Relaxed structures from a DFT study of Sr on Y's site in Y3Al5O12 (Ia-3d)

They can include metastable forms and reference structures, such as a clean host or a free molecule. Learned potentials proposed many of the starting structures, and made any amorphous part.

A periodic cell (Al20O48SrY11, charge -1), relaxed in r2SCAN with forces of up to 0.11 eV/Å left:
80
Lattice="6.0052 6.0052 -6.0052 6.0052 6.0052 6.0052 6.0052 -6.0052 -6.0052" pbc="T T T"
O 11.531 0.644 -10.283
Al 10.502 -0.002 -9.012
O 13.236 2.508 -8.645
O 9.366 1.218 -8.412
Al 12.011 3.025 -7.507
O 8.402 3.358 -7.23
O 7.805 -0.371 -6.619
O 6.607 -4.212 -6.388
O 11.405 1.798 -6.385
O 12.621 4.224 -6.364
Al 9.02 -1.504 -6.017
Al 6.015 -0.006 -6.007
Y 9.014 1.5 -6.006
Al 9.011 4.501 -6.031
Y 15.017 4.505 -6.01
O 6.616 1.779 -5.652
O 7.786 5.639 -5.518
O 10.215 -0.368 -5.382
O 13.811 6.374 -5.399
O 8.408 -2.625 -4.801
O 14.406 2.646 -4.786
O 9.616 3.381 -4.8
Y 6.003 -3.022 -4.498
Al 6.006 2.979 -4.51
Y 12.007 3.001 -4.506
O 6.384 -0.595 -4.218
O 12.364 0.616 -4.209
O 11.657 5.405 -4.225
O 9.489 7.276 -3.652
O 8.656 1.204 -3.619
O 15.37 4.785 -3.607
O 4.777 2.395 -3.382
O 7.23 3.494 -3.373
O 13.217 8.398 -3.376
Y 4.507 -0.001 -3.005
Al 7.52 -0.001 -3.005
Y 10.51 -0.001 -3.006
Al 9.017 2.998 -2.995
Al 15.007 3 -3.001
Sr 7.507 6.004 -3.006
Al 10.519 6.005 -3.005
Y 13.515 6.005 -3.006
O 4.776 -2.393 -2.629
O 10.805 2.378 -2.637
O 13.217 3.611 -2.635
O 8.657 -1.206 -2.39
O 2.629 1.212 -2.413
O 9.49 4.735 -2.357
O 6.384 0.59 -1.793
O 11.658 6.604 -1.786
O 5.525 5.357 -1.735
Y 6.005 3.019 -1.511
Al 12.003 3.01 -1.503
Y 12.008 9.007 -1.505
O 8.407 2.622 -1.21
O 3.589 3.352 -1.22
O 9.615 8.629 -1.21
O 4.236 -0.378 -0.611
O 10.216 0.367 -0.628
O 7.783 6.372 -0.494
O 11.428 4.217 -0.352
Al 6.016 0.004 -0.004
Al 12.003 0.006 -0.007
Y 3.008 1.494 0.013
Al 9.019 1.502 0.005
Y 9.011 4.511 -0.02
Al 5.997 5.998 0.001
Al 9.009 7.507 0.02
O 5.423 1.785 0.347
O 6.605 4.211 0.379
O 11.405 10.213 0.372
O 10.24 6.381 0.605
O 9.595 2.652 1.212
Al 5.997 2.993 1.497
O 8.633 4.792 2.409
O 4.799 3.625 2.634
Al 3.012 3.005 2.99
Al 9.002 3.003 2.995
Al 7.497 6.005 3
O 6.36 5.389 4.204

A periodic cell (Al20O48SrY11, charge +1), relaxed in r2SCAN with forces of up to 0.20 eV/Å left:
80
Lattice="6.0052 6.0052 -6.0052 6.0052 6.0052 6.0052 6.0052 -6.0052 -6.0052" pbc="T T T"
O 11.552 0.608 -10.274
Al 9.024 -2.977 -9.008
Al 10.503 -0.027 -9.004
O 13.228 2.56 -8.646
O 9.38 1.212 -8.42
Al 11.992 3.025 -7.504
O 8.43 3.328 -7.214
O 7.803 -0.368 -6.622
O 11.437 1.759 -6.405
O 12.571 4.226 -6.355
O 6.683 -4.311 -6.319
Y 14.94 4.519 -6.057
Al 9.013 -1.486 -6.001
Al 6.017 -0.012 -6.018
Y 9.021 1.452 -6.031
Al 9.123 4.354 -5.987
Al 11.995 6.007 -5.983
O 6.585 1.796 -5.681
O 10.215 -0.365 -5.359
O 13.767 6.402 -5.424
O 7.683 5.003 -5.056
O 8.398 -2.61 -4.804
O 14.455 2.656 -4.784
O 9.778 3.272 -4.785
Al 5.89 3.024 -4.658
Y 5.992 -3.01 -4.484
Y 12.087 2.954 -4.489
O 6.386 -0.579 -4.219
O 12.37 0.597 -4.176
O 11.662 5.402 -4.227
O 7.328 3.957 -4.01
O 9.464 7.273 -3.7
O 8.601 1.299 -3.582
O 15.362 4.785 -3.609
O 4.893 2.474 -3.354
O 13.215 8.393 -3.373
Al 9.014 -2.97 -3.027
Y 4.501 -0.02 -3.026
Al 7.496 0.035 -2.994
Y 10.51 0.005 -2.999
Al 9.218 2.999 -2.991
Al 10.516 6.012 -3.032
Y 13.511 6.002 -3.005
Sr 7.51 6.172 -2.836
O 4.763 -2.384 -2.631
O 10.879 2.339 -2.58
O 13.257 3.586 -2.607
O 8.648 -1.172 -2.408
O 2.68 1.235 -2.419
O 9.468 4.741 -2.398
O 6.327 0.586 -1.772
O 11.64 6.597 -1.793
O 5.55 5.312 -1.737
Al 12.086 2.96 -1.456
Y 11.996 8.984 -1.549
Y 5.975 3.017 -1.442
O 8.333 2.691 -1.309
O 3.611 3.353 -1.189
O 9.582 8.611 -1.247
O 10.141 0.424 -0.666
O 4.117 -0.35 -0.532
O 7.791 6.373 -0.446
O 11.457 4.179 -0.346
Al 11.804 0.013 -0.006
Al 8.934 1.546 -0.045
Y 3.033 1.56 0.011
Y 9.021 4.534 -0.011
Al 6.002 5.984 0.031
Al 9.028 7.514 0.02
O 5.398 1.814 0.347
O 11.239 10.231 0.266
O 6.616 4.206 0.39
O 10.252 6.382 0.617
O 9.559 2.66 1.174
Al 6.001 3.008 1.513
O 8.627 4.79 2.419
O 4.8 3.651 2.636
Al 8.996 2.994 2.989
Al 7.519 6.017 3.034
O 6.413 5.428 4.297

A periodic cell (Al20O48SrY11, charge +3), relaxed in r2SCAN with forces of up to 0.51 eV/Å left:
80
Lattice="6.0052 6.0052 -6.0052 6.0052 6.0052 6.0052 6.0052 -6.0052 -6.0052" pbc="T T T"
O 11.47 0.613 -10.306
Al 8.97 -2.999 -8.954
Al 10.474 -0.066 -9.018
O 13.196 2.58 -8.645
O 9.373 1.187 -8.407
Al 11.963 3.054 -7.495
O 8.416 3.357 -7.246
O 7.794 -0.417 -6.639
O 6.582 -4.193 -6.353
O 11.435 1.756 -6.416
O 12.583 4.223 -6.342
Y 8.99 1.438 -6.088
Al 9.008 -1.524 -6.003
Al 6.062 -0.015 -6.04
Al 8.974 4.489 -6.01
Y 14.961 4.526 -6.047
Al 11.998 6.001 -5.986
O 6.695 1.758 -5.666
O 7.695 5.565 -5.477
O 10.216 -0.385 -5.399
O 13.785 6.385 -5.394
Al 5.283 2.41 -4.88
O 9.7 3.266 -4.876
O 8.367 -2.613 -4.792
O 14.422 2.648 -4.776
Y 5.966 -2.965 -4.513
Y 12.084 2.966 -4.501
O 6.307 -0.591 -4.217
O 12.371 0.591 -4.228
O 11.621 5.408 -4.213
O 9.423 7.315 -3.683
O 8.598 1.167 -3.633
O 15.339 4.745 -3.598
O 13.244 8.401 -3.396
O 4.806 2.38 -3.243
O 8.749 4.378 -3.221
Y 10.526 -0.116 -3.05
Al 10.592 6.216 -3.064
Al 8.997 -2.957 -3.034
Al 7.464 -0.041 -3.006
Y 13.524 5.987 -3.027
Sr 7.399 6.237 -2.991
Al 15.015 8.975 -3.013
Y 4.471 -0.041 -2.875
Al 9.182 2.646 -2.917
O 4.744 -2.387 -2.627
O 10.87 2.342 -2.614
O 13.212 3.62 -2.617
O 8.636 -1.204 -2.408
O 2.608 1.214 -2.384
O 9.614 4.922 -2.201
O 6.379 0.588 -1.764
O 5.567 5.284 -1.776
O 11.679 6.674 -1.785
Al 12.021 3.045 -1.467
Y 12.114 9.07 -1.536
Y 5.945 2.965 -1.441
O 8.409 2.65 -1.257
O 9.518 8.619 -1.272
O 3.594 3.333 -1.186
O 10.203 0.357 -0.656
O 4.195 -0.379 -0.572
O 7.781 6.322 -0.507
O 11.343 4.276 -0.364
Al 11.968 0.023 -0.025
Y 2.922 1.474 0.006
Al 9.004 1.481 0
Al 5.977 5.952 0.001
Al 8.905 7.547 -0.041
Y 8.949 4.5 0.114
O 5.386 1.784 0.367
O 6.614 4.188 0.379
O 11.207 10.015 0.351
O 10.347 6.76 0.658
O 9.591 2.637 1.199
Al 6.003 2.983 1.504
O 8.642 4.806 2.373
O 4.805 3.612 2.637
Al 7.497 6.013 3.001
O 6.353 5.385 4.207

A periodic cell (Al20O48SrY11, atomic moments summing to 0.9 μB), relaxed in r2SCAN with forces of up to 0.14 eV/Å left:
80
Lattice="6.0052 6.0052 -6.0052 6.0052 6.0052 6.0052 6.0052 -6.0052 -6.0052" pbc="T T T"
O 11.527 0.652 -10.272
Al 10.482 -0.004 -9.013
O 13.236 2.495 -8.649
O 9.363 1.216 -8.406
Al 12.01 3.018 -7.511
O 8.4 3.361 -7.227
O 7.802 -0.375 -6.613
O 6.601 -4.21 -6.382
O 11.408 1.786 -6.389
O 12.62 4.22 -6.372
Al 9.018 -1.505 -6.015
Al 6.013 -0.001 -6.007
Y 9.009 1.499 -6.008
Al 9.009 4.502 -6.026
Y 15.013 4.501 -6.012
O 6.614 1.779 -5.646
O 7.78 5.642 -5.509
O 10.224 -0.375 -5.389
O 13.805 6.376 -5.406
O 8.415 -2.636 -4.803
O 14.404 2.638 -4.79
O 9.611 3.38 -4.797
Y 6.015 -2.994 -4.498
Al 6.005 2.981 -4.505
Y 12.011 2.999 -4.512
O 6.382 -0.603 -4.221
O 12.364 0.61 -4.209
O 11.66 5.393 -4.227
O 9.497 7.263 -3.659
O 8.653 1.201 -3.62
O 15.366 4.783 -3.616
O 4.777 2.389 -3.381
O 7.231 3.504 -3.367
O 13.219 8.4 -3.378
Al 9.005 -2.987 -3.007
Y 4.507 -0.003 -3.006
Al 7.515 -0.003 -3.007
Y 10.507 -0.003 -3.005
Al 9.006 2.983 -3.007
Sr 7.504 6.004 -3.007
Al 10.544 6.002 -3.006
Y 13.513 6.002 -3.007
Al 15.008 9.005 -3
O 4.777 -2.396 -2.632
O 10.793 2.39 -2.634
O 13.22 3.603 -2.635
O 8.654 -1.204 -2.393
O 2.627 1.21 -2.407
O 9.497 4.742 -2.354
O 6.383 0.598 -1.793
O 11.661 6.61 -1.786
O 5.519 5.345 -1.746
Y 6.013 2.987 -1.513
Al 12.004 3.009 -1.504
Y 12.012 9.005 -1.502
O 8.414 2.631 -1.211
O 3.599 3.363 -1.229
O 9.612 8.626 -1.216
O 4.231 -0.376 -0.612
O 10.222 0.371 -0.62
O 7.779 6.362 -0.504
O 11.414 4.221 -0.364
Al 6.012 -0.006 -0.005
Al 12.005 0 -0.02
Y 2.993 1.492 -0.018
Al 9.015 1.5 0.002
Y 8.998 4.506 0.011
Al 6.001 5.998 0.014
Al 9.009 7.503 0.013
O 5.407 1.777 0.358
O 6.602 4.204 0.37
O 11.409 10.217 0.377
O 10.236 6.375 0.605
O 9.604 2.637 1.22
Al 5.999 2.989 1.497
O 8.633 4.788 2.4
O 4.788 3.608 2.627
Al 7.497 6.002 2.999
Al 9.003 9.004 2.991
O 6.358 5.387 4.2

A periodic cell (Al20O48SrY11, charge +2, atomic moments summing to 0.9 μB), relaxed in r2SCAN with forces of up to 0.16 eV/Å left:
80
Lattice="6.0052 6.0052 -6.0052 6.0052 6.0052 6.0052 6.0052 -6.0052 -6.0052" pbc="T T T"
O 11.555 0.61 -10.268
Al 9.029 -2.976 -9.022
Al 10.48 -0.014 -9.023
O 13.227 2.556 -8.65
O 9.375 1.214 -8.414
Al 11.989 3.025 -7.505
O 8.425 3.331 -7.214
O 7.803 -0.366 -6.616
O 11.441 1.751 -6.41
O 12.569 4.225 -6.358
O 6.677 -4.313 -6.317
Y 14.937 4.518 -6.058
Al 9.007 -1.487 -6
Al 6.018 -0.007 -6.013
Y 9.017 1.464 -6.028
Al 9.12 4.353 -5.986
Al 11.991 5.995 -5.982
O 6.589 1.796 -5.677
O 10.227 -0.373 -5.379
O 13.762 6.409 -5.428
O 7.683 5.015 -5.046
O 8.412 -2.631 -4.808
O 14.454 2.654 -4.786
O 9.78 3.276 -4.783
Al 5.894 3.026 -4.656
Y 5.994 -2.991 -4.484
Y 12.09 2.952 -4.493
O 6.389 -0.587 -4.218
O 12.369 0.597 -4.166
O 11.668 5.394 -4.226
O 7.332 3.967 -3.997
O 9.477 7.259 -3.695
O 8.602 1.296 -3.585
O 15.36 4.786 -3.617
O 4.896 2.476 -3.352
O 13.215 8.397 -3.371
Al 8.995 -2.94 -3.012
Y 4.5 -0.025 -3.032
Al 7.493 0.039 -2.995
Y 10.509 0.016 -2.99
Al 9.209 2.995 -3.002
Al 10.547 5.992 -3.018
Y 13.513 6.005 -3.005
Sr 7.504 6.193 -2.819
O 4.763 -2.383 -2.631
O 10.874 2.346 -2.581
O 13.262 3.585 -2.6
O 8.649 -1.161 -2.407
O 2.682 1.237 -2.413
O 9.468 4.749 -2.399
O 6.326 0.593 -1.77
O 5.544 5.31 -1.753
O 11.648 6.602 -1.789
Al 12.083 2.96 -1.456
Y 12.005 8.989 -1.537
Y 5.994 2.962 -1.442
O 8.337 2.697 -1.314
O 9.579 8.605 -1.254
O 3.627 3.376 -1.206
O 10.144 0.426 -0.664
O 4.113 -0.348 -0.53
O 11.45 4.184 -0.353
O 7.79 6.366 -0.448
Al 11.805 0.007 -0.01
Al 8.935 1.547 -0.048
Y 3.012 1.563 -0.05
Y 9.02 4.531 0.012
Al 9.03 7.511 0.02
Al 6.016 5.993 0.06
O 11.239 10.234 0.272
O 5.377 1.802 0.368
O 6.605 4.2 0.373
O 10.252 6.381 0.619
O 9.566 2.652 1.178
Al 6.006 3.007 1.512
O 8.626 4.79 2.413
O 4.785 3.627 2.628
Al 8.996 2.996 2.995
Al 7.522 6.014 3.038
O 6.412 5.426 4.296

A periodic cell (Al20O48SrY11, charge +1), relaxed in r2SCAN with forces of up to 0.16 eV/Å left:
80
Lattice="6.0052 6.0052 -6.0052 6.0052 6.0052 6.0052 6.0052 -6.0052 -6.0052" pbc="T T T"
O 11.549 0.611 -10.232
Al 10.346 -0.006 -9.169
O 13.248 2.521 -8.692
O 9.332 1.208 -8.433
Al 12.023 3.002 -7.526
O 8.393 3.353 -7.228
O 7.817 -0.344 -6.59
O 6.606 -4.238 -6.352
O 11.463 1.724 -6.42
O 12.602 4.208 -6.372
Y 14.966 4.492 -6.079
Al 6.013 0.001 -6.004
Y 8.999 1.533 -6.003
Al 9.017 4.48 -6.025
Al 5.992 5.982 -5.989
Al 11.994 5.98 -6
Al 9.056 -1.364 -5.91
O 6.608 1.782 -5.641
O 7.795 5.61 -5.466
O 13.763 6.398 -5.416
O 10.271 -0.279 -5.291
O 8.491 -2.653 -4.914
O 14.377 2.595 -4.851
O 9.647 3.368 -4.804
Y 5.979 -3.007 -4.501
Al 6.009 2.993 -4.507
Y 12.007 3.013 -4.501
O 6.387 -0.616 -4.223
O 11.634 5.386 -4.217
O 12.425 0.662 -4.111
O 15.267 4.773 -3.754
O 8.651 1.219 -3.604
O 9.446 7.241 -3.645
O 4.78 2.41 -3.359
O 7.246 3.516 -3.373
O 13.204 8.417 -3.398
Al 15.001 2.996 -3.179
Y 4.523 -0.017 -3.009
Al 7.53 -0.012 -3.027
Al 9.045 3.005 -3.003
Sr 7.484 5.999 -2.964
Al 10.499 5.99 -2.991
Y 13.458 6.027 -3.012
Y 10.522 0.037 -2.938
O 4.77 -2.412 -2.624
O 10.826 2.396 -2.625
O 13.288 3.583 -2.597
O 8.667 -1.215 -2.431
O 2.69 1.312 -2.323
O 9.463 4.734 -2.343
O 6.394 0.561 -1.795
O 5.051 4.984 -1.779
O 11.645 6.603 -1.784
Y 6.178 2.829 -1.52
Al 12.037 2.995 -1.485
Y 12.003 9.009 -1.507
O 4.018 3.964 -1.333
O 8.436 2.606 -1.208
O 9.606 8.608 -1.242
O 4.223 -0.392 -0.617
O 10.209 0.355 -0.592
O 7.745 6.329 -0.514
O 11.443 4.214 -0.358
Al 9.014 1.492 0.028
Y 9.041 4.495 -0.02
Al 9.004 7.473 -0.036
Y 2.967 1.401 0.074
Al 6.059 6.034 0.221
O 5.352 1.785 0.329
O 6.574 4.214 0.33
O 11.392 10.211 0.38
O 10.228 6.368 0.598
O 9.6 2.653 1.223
Al 5.97 2.999 1.479
O 8.637 4.835 2.443
O 4.794 3.631 2.626
Al 3.034 2.994 2.976
Al 8.985 3.019 2.998
Al 7.545 6.054 3.102
O 6.383 5.402 4.25

A periodic cell (Al40O96SrY23, charge +1), relaxed in r2SCAN:
160
Lattice="0 0 -12.0104 0 12.0104 0 12.0104 0 0" pbc="T T T"
Al 5.995 -0.001 -11.997
Al 8.958 1.512 -12.007
Al 3.119 10.358 -12.006
O 5.409 1.796 -11.669
O 6.612 4.215 -11.652
O 0.574 7.788 -11.689
O 11.246 10.217 -11.738
O 7.77 0.361 -11.411
O 4.22 5.635 -11.404
O 10.232 6.364 -11.408
O 1.682 10.999 -11.064
O 9.594 2.633 -10.803
O 2.395 3.393 -10.815
O 8.444 8.626 -10.811
O 3.767 9.281 -10.801
Al 11.894 9.013 -10.661
Al 6.004 3.006 -10.518
Y 11.999 2.988 -10.488
Y 6.076 8.958 -10.523
O 11.552 0.593 -10.273
O 0.382 5.418 -10.226
O 6.396 6.603 -10.243
O 5.649 11.397 -10.239
O 1.319 9.957 -10.021
O 3.458 1.272 -9.702
O 8.642 4.782 -9.618
O 2.606 7.297 -9.611
O 9.364 10.779 -9.622
O 7.214 2.391 -9.387
O 4.802 3.637 -9.383
O 10.897 8.466 -9.358
Al 4.512 0.012 -9.041
Al 3.018 3.039 -9.025
Al 8.998 2.992 -9.011
Al 1.506 6.038 -9.009
Y 4.527 5.999 -9.009
Al 7.524 6.006 -9.02
Y 10.52 5.971 -9.007
Al 3.211 9.001 -9.008
Al 9.019 9.022 -9.009
Y 7.507 12.006 -9.012
Al 10.502 11.977 -8.996
Sr 1.502 0.165 -8.842
O 1.224 2.561 -8.639
O 10.777 3.612 -8.636
O 4.871 8.347 -8.617
O 7.244 9.607 -8.647
O 9.376 1.206 -8.403
O 2.663 4.841 -8.414
O 8.679 7.224 -8.441
O 3.462 10.745 -8.415
O 5.638 0.604 -7.802
O 6.386 5.415 -7.801
O 0.361 6.617 -7.788
O 11.556 11.316 -7.736
Y 6.005 2.993 -7.515
Al 11.999 3.038 -7.492
Al 6.056 9.012 -7.496
Y 11.953 8.998 -7.429
O 2.352 8.679 -7.32
O 3.593 2.625 -7.227
O 8.398 3.364 -7.222
O 9.605 9.35 -7.212
O 10.222 5.627 -6.608
O 4.214 6.398 -6.627
O 7.8 11.631 -6.617
O 1.779 0.369 -6.447
O 11.421 1.78 -6.383
O 0.604 4.229 -6.353
O 6.64 7.787 -6.371
O 5.419 10.215 -6.375
Al 2.977 7.529 -6.064
Al 3.014 1.516 -5.97
Y 9.008 1.493 -6.015
Y 3.001 4.518 -6.019
Al 9.008 4.489 -6.004
Al 6.005 6.004 -6.014
Al 12.007 5.995 -6.003
Y 8.991 7.486 -6
Y 3.015 10.53 -6.02
Al 9.009 10.501 -6.002
Al 6.016 12.008 -6.016
Al 11.996 11.993 -5.968
O 5.39 4.218 -5.652
O 6.616 1.785 -5.644
O 11.393 7.798 -5.633
O 0.608 10.204 -5.615
O 4.237 0.372 -5.396
O 7.789 5.617 -5.404
O 1.78 6.399 -5.427
O 10.212 11.636 -5.371
O 2.4 2.655 -4.779
O 9.623 3.356 -4.79
O 3.577 8.652 -4.835
O 8.402 9.366 -4.793
Y 0.002 2.989 -4.49
Al 6.006 3.004 -4.519
Al -0.001 9 -4.492
Y 6.006 9.003 -4.513
O 0.341 0.594 -4.167
O 11.649 5.395 -4.22
O 5.635 6.609 -4.234
O 6.372 11.4 -4.226
O 8.627 1.207 -3.593
O 3.365 4.787 -3.613
O 9.38 7.203 -3.625
O 2.621 10.792 -3.589
O 4.792 2.4 -3.381
O 7.224 3.604 -3.391
O 1.212 8.388 -3.372
O 10.794 9.614 -3.373
Al 1.498 -0.001 -2.97
Y 4.494 0.001 -3.037
Y 10.486 -0.001 -3.008
Al 3.007 3.005 -3.013
Al 9.009 2.994 -3.004
Y 1.502 5.995 -3.013
Al 4.507 5.997 -3.023
Y 7.507 5.99 -3.018
Al 10.506 5.985 -3.011
Al 3.003 8.996 -3.026
Al 8.997 8.989 -3.017
Al 7.49 11.998 -3.002
O 7.215 8.385 -2.651
O 10.8 2.381 -2.61
O 1.223 3.581 -2.609
O 4.782 9.61 -2.644
O 2.643 1.22 -2.391
O 9.378 4.774 -2.399
O 3.376 7.212 -2.425
O 8.618 10.775 -2.405
O 6.335 0.567 -1.784
O 5.634 5.382 -1.805
O 11.637 6.583 -1.796
O 0.397 11.408 -1.711
Al 0.026 2.944 -1.479
Y 6.023 3.008 -1.522
Al 5.998 8.982 -1.524
Y 11.997 8.982 -1.548
O 8.373 2.637 -1.221
O 3.621 3.375 -1.21
O 9.599 8.607 -1.249
O 2.43 9.329 -1.22
O 10.143 0.391 -0.661
O 1.791 5.637 -0.62
O 7.799 6.357 -0.623
O 4.117 11.66 -0.542
O 11.437 4.173 -0.356
O 5.415 7.759 -0.401
O 6.57 10.208 -0.383
O 0.652 1.688 -0.329
Al 11.804 -0.001 -0.007
Y 3.061 1.579 -0.01
Al 3.004 4.517 -0.008
Y 9.008 4.495 -0.005
Al 0 5.982 -0.012
Al 6.017 5.991 -0.019
Y 3.017 7.461 -0.026
Al 9.016 7.484 -0.026
Y 8.937 10.496 -0.05

A periodic cell (Al40O96SrY23, charge +1), relaxed in r2SCAN with forces of up to 0.10 eV/Å left:
160
Lattice="0 0 -12.0104 0 12.0104 0 12.0104 0 0" pbc="T T T"
Y 3.012 1.498 -11.988
Al 0.001 11.997 -12.004
O 5.41 1.799 -11.656
O 0.606 7.786 -11.654
O 6.621 4.229 -11.644
O 11.391 10.213 -11.634
O 1.783 11.637 -11.491
O 7.773 0.391 -11.423
O 4.234 5.643 -11.414
O 10.226 6.382 -11.413
O 8.378 8.603 -10.879
O 9.59 2.649 -10.798
O 2.406 3.388 -10.803
O 3.626 9.376 -10.809
Y 0.008 3.002 -10.503
Al 6 3.016 -10.517
Al 0.008 8.999 -10.519
Y 5.994 9.009 -10.533
O 11.55 0.606 -10.234
O 0.374 5.401 -10.226
O 6.405 6.628 -10.229
O 5.64 11.39 -10.229
O 9.262 10.776 -9.77
O 3.45 1.248 -9.643
O 8.651 4.831 -9.591
O 2.667 7.201 -9.618
O 7.213 2.412 -9.381
O 4.803 3.633 -9.372
O 10.786 8.419 -9.368
O 1.243 9.51 -9.375
Al 8.992 8.995 -9.212
Al 10.348 11.999 -9.176
Y 7.452 0.02 -9.029
Al 3.014 2.998 -9.016
Al 8.995 3.015 -9.018
Al 1.538 5.975 -9.028
Y 4.53 5.996 -9.015
Y 10.53 5.988 -9.026
Al 7.53 6.058 -8.994
Al 3.052 9.003 -9.021
Sr 1.493 12.009 -8.98
Al 4.498 12.001 -9.009
O 1.227 2.49 -8.649
O 10.779 3.595 -8.628
O 4.836 8.384 -8.648
O 7.295 9.588 -8.615
O 9.34 1.202 -8.431
O 2.669 4.791 -8.386
O 8.686 7.307 -8.368
O 3.466 10.736 -8.357
O 5.646 0.598 -7.793
O 6.41 5.427 -7.787
O 0.395 6.563 -7.799
O 11.05 10.967 -7.793
Al 0.005 2.996 -7.511
Y 5.994 2.998 -7.513
Y 0.182 8.829 -7.528
Al 6.04 8.996 -7.511
O 10.017 9.96 -7.335
O 3.604 2.608 -7.212
O 8.399 3.369 -7.226
O 2.439 8.603 -7.215
O 10.223 5.626 -6.626
O 4.235 6.363 -6.602
O 7.82 11.672 -6.593
O 1.742 0.336 -6.494
O 11.446 1.718 -6.411
O 0.587 4.202 -6.36
O 6.637 7.779 -6.369
O 5.445 10.213 -6.377
Al 6.012 0.004 -6.006
Al 2.992 1.491 -5.986
Y 9.002 1.544 -6.009
Y 3.009 4.487 -6.015
Al 9.02 4.488 -6.018
Al -0.001 5.973 -5.999
Al 6.003 5.997 -6.008
Y 8.978 7.423 -5.974
Al 3.031 7.485 -5.986
Y 3.042 10.502 -6.025
Al 9.054 10.652 -5.912
Al 0.052 0.034 -5.777
O 11.364 7.787 -5.672
O 0.566 10.221 -5.681
O 6.615 1.79 -5.639
O 5.41 4.217 -5.647
O 4.225 0.359 -5.411
O 7.814 5.626 -5.399
O 1.783 6.373 -5.412
O 10.262 11.735 -5.289
O 8.496 9.353 -4.918
O 2.393 2.634 -4.781
O 9.637 3.372 -4.803
O 3.627 8.641 -4.793
Y 0.014 3.016 -4.486
Al 6.006 3.004 -4.509
Y 5.988 9.004 -4.518
Al 11.993 9 -4.527
O 11.641 5.403 -4.223
O 5.644 6.604 -4.224
O 6.389 11.395 -4.232
O 0.389 0.649 -4.11
O 8.625 1.242 -3.61
O 3.371 4.79 -3.619
O 9.378 7.215 -3.632
O 2.627 10.794 -3.603
O 4.792 2.396 -3.382
O 7.223 3.623 -3.386
O 1.211 8.401 -3.405
O 10.799 9.616 -3.393
Y 4.509 0.001 -3.003
Al 7.502 0.019 -3.021
Al 3.009 3.002 -2.996
Al 9.003 3.015 -3.003
Y 1.508 6.006 -3.001
Al 4.505 6.001 -3.011
Y 7.501 5.995 -2.996
Al 10.512 6.005 -3.007
Al 3.003 9.007 -3.008
Al 9.039 9.006 -3.033
Y 10.503 0.052 -2.939
Al 1.523 11.999 -2.932
O 7.242 8.435 -2.682
O 10.787 2.417 -2.626
O 1.213 3.608 -2.63
O 4.795 9.611 -2.647
O 8.641 10.796 -2.46
O 2.653 1.215 -2.376
O 9.379 4.796 -2.407
O 3.374 7.22 -2.413
O 6.376 0.612 -1.802
O 5.636 5.402 -1.794
O 11.643 6.612 -1.797
O 0.348 11.382 -1.774
Y 6 3.01 -1.507
Al 12.009 3.01 -1.49
Y 0.012 9.012 -1.512
Al 6.02 9.014 -1.526
O 9.623 8.639 -1.258
O 8.399 2.648 -1.224
O 3.617 3.378 -1.224
O 2.403 9.366 -1.229
O 10.2 0.37 -0.613
O 1.795 5.638 -0.613
O 7.798 6.367 -0.647
O 4.236 11.635 -0.613
O 0.581 1.785 -0.361
O 11.405 4.227 -0.365
O 5.422 7.799 -0.388
O 6.621 10.23 -0.393
Al 9.024 7.489 -0.066
Y 8.964 10.518 -0.08
Al 6.001 0.012 -0.014
Al 8.991 1.516 -0.006
Al 3.016 4.508 -0.01
Y 9.009 4.506 -0.006
Al 0.008 6.004 -0.011
Al 6.014 6.008 -0.008
Y 3.007 7.504 -0.008
Al 3.009 10.508 -0.019

A periodic cell (Al20O48SrY11, charge +3), relaxed in r2SCAN with forces of up to 0.16 eV/Å left:
80
Lattice="6.0052 6.0052 -6.0052 6.0052 6.0052 6.0052 6.0052 -6.0052 -6.0052" pbc="T T T"
O 11.557 0.595 -10.241
Al 10.347 0.001 -9.172
O 13.263 2.596 -8.721
O 9.323 1.207 -8.438
Al 12.011 3.021 -7.54
O 8.395 3.368 -7.225
O 7.856 -0.375 -6.561
O 6.611 -4.237 -6.395
O 11.471 1.718 -6.449
O 12.564 4.232 -6.362
Y 14.906 4.581 -6.071
Al 6.074 -0.026 -5.971
Y 9.001 1.526 -6.003
Al 9.014 4.495 -6.008
Al 11.93 6.006 -5.993
Al 17.993 5.986 -5.996
Al 9.106 -1.373 -5.917
O 6.633 1.782 -5.626
O 7.842 5.683 -5.412
O 13.739 6.4 -5.424
O 10.277 -0.275 -5.258
O 14.452 2.636 -4.983
O 8.575 -2.73 -4.947
O 9.647 3.371 -4.808
Y 5.936 -3.04 -4.533
Al 5.998 2.996 -4.518
Y 11.966 3.009 -4.524
O 6.424 -0.643 -4.209
O 11.551 5.458 -4.191
O 12.427 0.688 -4.133
O 15.275 4.789 -3.794
O 8.656 1.233 -3.597
O 4.772 2.411 -3.379
O 7.225 3.542 -3.378
O 13.193 8.417 -3.422
Al 8.952 -2.777 -3.155
Y 4.533 -0.052 -3.044
Al 7.516 0.04 -3.01
Al 9.023 3.006 -3.015
Y 13.48 6.033 -3.032
Y 10.544 0.094 -2.918
Sr 7.454 5.994 -2.942
Al 10.599 5.889 -2.784
O 9.548 7.443 -2.767
O 13.301 3.575 -2.664
O 4.761 -2.417 -2.647
O 10.82 2.418 -2.639
O 8.663 -1.167 -2.387
O 2.683 1.305 -2.435
O 9.422 4.727 -2.339
O 6.365 0.583 -1.785
O 5.049 4.997 -1.778
O 11.773 6.567 -1.712
Y 6.167 2.835 -1.521
Al 12.049 3.007 -1.52
O 9.654 8.228 -1.476
Y 12.124 9.02 -1.519
O 4.022 3.964 -1.358
O 8.417 2.602 -1.215
O 4.188 -0.378 -0.667
O 10.204 0.365 -0.591
O 7.717 6.274 -0.519
O 11.45 4.204 -0.374
Y 2.902 1.422 -0.213
Al 8.999 1.497 0.015
Y 9.012 4.444 0.004
Al 8.971 7.346 0.007
Al 6.036 6.02 0.22
O 6.544 4.197 0.335
O 11.353 10.176 0.314
O 5.241 1.789 0.368
O 10.242 6.319 0.602
O 9.602 2.625 1.221
Al 5.924 3.008 1.49
O 8.635 4.81 2.407
O 4.767 3.671 2.665
Al 9.014 9.015 2.741
Al 8.988 3.01 2.992
Al 7.539 6.023 3.044
O 6.419 5.417 4.255
